Computed values

CsI2 (space group C2/m), (100)-plane biaxial strain: -2% by LDA -> volume 46 Å3/atom
Zr2S (space group P6_3/mmc) by OFR2 -> volume 20 Å3/atom
Al4BSb5 (space group R3m) by SevenNet-0 (machine-learned potential) -> volume 28 Å3/atom
Pd5GeP (space group P4/mmm) by HSEsol -> volume 14 Å3/atom
MgCdZn3S5 (space group R3m), -2% uniaxial strain along [1-100] by PBEsol -> volume 21 Å3/atom
ordered Cd0.5Hg0.5Se (space group R3m) by PBEsol+D3(BJ) -> volume 28 Å3/atom
PdO2F (space group C222_1) by MS-PBEl -> volume 12 Å3/atom
YScCu2Ga2 (space group P-3m1) by LDA -> volume 17 Å3/atom
Ir2CuMg (space group Cmm2) by SOGGA -> volume 14 Å3/atom
ZnHg6Te7 (space group R3m) by HISS -> volume 34 Å3/atom
In4AlSb3P2 (space group Cm) by optB86b-vdW -> volume 30 Å3/atom
Cd3ZnSeTe3 (space group Pmm2) by OFR2 -> volume 31 Å3/atom
hafnium germanate (HfGeO4) (space group Cmmm) by PBEsol -> volume 11 Å3/atom [measured: HfGeO4 (I41/a): volume 10.34 Å³/atom (diffraction)]
LaPdGe2Si (space group I4mm), (100)-plane biaxial strain: +1% by LDA -> volume 19 Å3/atom
Ba4AsCl5 (space group Immm) by HSE06 -> volume 37 Å3/atom
InBi5S2Se2Te5 (space group Cm) by r²SCAN+D3(BJ) -> volume 32 Å3/atom
Al4P2AsSb (space group Amm2), (001)-plane biaxial strain: -1.5% by PBEsol -> volume 23 Å3/atom
CdTiRuIr (space group Imm2) by r2SCAN -> volume 15 Å3/atom
Rb2Ca2SbBi (space group P4mm), [100] axis strained uniaxially by -3% by PBEsol -> volume 40 Å3/atom
Pd5AuAg2 (space group P2/m) by OFR2 -> volume 15 Å3/atom
Mo4Al3 (space group P6/mmm) by HSE06 -> volume 15 Å3/atom
LaY2NC2 (space group P-3m1) by PBEsol -> volume 17 Å3/atom
PbSn4SeTe4 (space group I4mm) by r²SCAN+rVV10 -> volume 31 Å3/atom
Ge2CSi5 (space group I-4) by SevenNet-0 (machine-learned potential) -> volume 18 Å3/atom